DFT results

formula & symmetry & theory & remark & result & expt. \\
\hline
ZrV$_4$Se$_{10}$ & P$\bar{3}$m1 & r²SCAN+rVV10 & - & density of states within about 0.4 eV of the Fermi level 0.563 states/eV per atom; spin polarisation near the Fermi level 76.74 %; largest spin moment on one atom 1.383 μB & - \\
Sc$_6$ZnAl$_5$ & Cmmm & PET-OMat-S (machine-learned potential) & - & formation energy -0.45 eV/atom & - \\
ZnInAsTe & R3m & PET-OMAD-S (machine-learned potential) & - & bulk modulus 50 GPa & - \\
tin (Sn) & P6$_3$/mmc & PET-OMat-S (machine-learned potential) & - & elastic constant C44 15.75 GPa; Poisson's ratio (Hill average) 0.277; Vickers hardness (empirical estimate) 2.761 GPa; longitudinal speed of sound in a polycrystal 3.325 km/s; transverse speed of sound in a polycrystal 1.848 km/s; elastic Debye temperature 184.2 K & Sn (I41/amd): longitudinal speed of sound 3.32 km/s (polycrystal, 295 K), transverse speed of sound 1594 m/s (293 K), Debye temperature 200 K (low-temperature value); Sn (body-centred tetragonal, I41/amd): Knoop hardness 7 kgf/mm²; Sn (tetragonal, I41/amd): Poisson's ratio 0.33 (298 K) \\
silver aluminium selenide (AgAlSe$_2$) & Amm2 & LDA & doubtful: it includes the strain energy of another functional's geometry & formation energy -0.42 eV/atom & - \\
Ta8Ni3Pt & I4122 & r2SCAN & - & density 15.73 g/cm³; mean distance to the nearest neighbour 2.560 Å; lattice constant a 8.848 Å; lattice constant c 9.812 Å & - \\
ScTiNi$_2$ & P4/mmm & r2SCAN & - & volume 14.6 Å³/atom & - \\
rutile ZnF2 & P42/mnm & PBEsol & without LO-TO splitting & highest zone-center phonon 508 cm-1 & highest zone-centre phonon 522 cm⁻¹ (rutile, B2g Raman) \\